Calculated properties

HSE run on stannite Cu2ZnGeSe4 (I-42m), -1% biaxial strain in the (001) plane finished: computed minimum direct band gap = 0.910 eV, energy difference ΔE with respect to the unstrained lattice = 1.147 meV/atom, average of the two in-plane principal stresses (tension taken as positive) = -0.838 GPa; vs measured: unstrained Cu2ZnGeSe4 (I-4): band gap 1.38 eV (powder, diffuse reflectance)
GGA-PBEsol run on trigonal AlGa3In2N6 (P3m1, #156) finished: computed minimum direct band gap = 0.680 eV